Calculated properties

HSE06+D3(BJ) run on C8H12N4 (P-1, triclinic) finished: volume = 10 Å³/atom [observed: volume 9.86 Å³/atom (183 K, diffraction)]
r²SCAN+D3(BJ) run on Kr (Fm-3m, cubic) finished: volume = 46 Å³/atom